Calculated properties

HSE06 hybrid DFT predicts that BeZn3S4 (P-4m2) has a calculated minimum direct energy gap of 3.886 eV.

GGA-PBEsol predicts that In5GaP6 (#157) has a calculated minimum direct energy gap of 0.723 eV.

HSE12 predicts that AgAlS2 (silver thioaluminate) (#156) (-1.6% (11-20) biaxial strain) has a calculated minimum direct energy gap of 3.490 eV. Measurements on unstrained AgAlS2 (chalcopyrite, I-42d) find a band gap of 3.13 eV.

HSE03 gives SrCd2O3 (#71) a calculated minimum direct energy gap of 1.743 eV.

DD-RSH-CAM gives KRbLaYTe4 (P2/m) (+1.6% biaxial strain in the (001) plane, other dimensions held) a calculated minimum direct energy gap of 2.642 eV.

HSE06 hybrid DFT gives NaNO2 (C2) (remark: doubtful: it relaxed to a cell whose proportions differ from the given one's by over 8%) a calculated minimum direct energy gap of 4.313 eV. As measured, NaNO2 (Imm2) has an optical gap of 3.14 eV (293.15 K, optical absorption edge).

M06-HF gives chalcopyrite ZnSnP2 (I-42d) a calculated minimum direct energy gap of 5.825 eV. Experiment gives it a band gap of 1.45 eV (chalcopyrite, 300 K, direct, undoped).

DFT-LDA gives thortveitite (scandium pyrosilicate) (+1.2% (001) biaxial strain) a calculated minimum direct energy gap of 4.458 eV.

TASK gives LaYO3 (P3m1) (-2.25% biaxial strain in the (0001) plane) a calculated minimum direct energy gap of 5.910 eV.

rev-vdW-DF2 gives Li3Ti3Ir3SnSi2 (#44) a calculated minimum direct energy gap of 1.122 eV.

HSE06 hybrid DFT gives Na2SrS2 (#164) (keeping the Na2BaS2 lattice) a calculated minimum direct energy gap of 3.571 eV.

PBE0 gives MgCdGe2As4 (I-4) a calculated minimum direct energy gap of 1.656 eV.

B1WC predicts that Li3SbSe4 (#121) has a calculated minimum direct energy gap of 2.496 eV.

M08-SO predicts that LaHTeSe (Pm) has a calculated minimum direct energy gap of 4.184 eV.

GGA-PBEsol gives wurtzite cadmium(II) selenide (uniaxial [11-20] strain of +1.5%, laterally clamped) a calculated minimum direct energy gap of 0.495 eV. As measured, unstrained CdSe (P63mc) has a band gap of 1.8 eV (295 K).

HSE06 hybrid DFT gives AlN (F-43m) (+2% biaxial strain in the (001) plane) a calculated minimum direct energy gap of 5.280 eV. Experimentally, AlN (F-43m) has a smallest direct gap of 5.93 eV (film, spectroscopic ellipsometry).